trigonal WSeS (P-3m1, trigonal); HSE06; computed band gap 1.41 eV; vs lab value: WSeS (P3m1): optical gap 1.9 eV (film, 1 layer, 0 K, photoluminescence)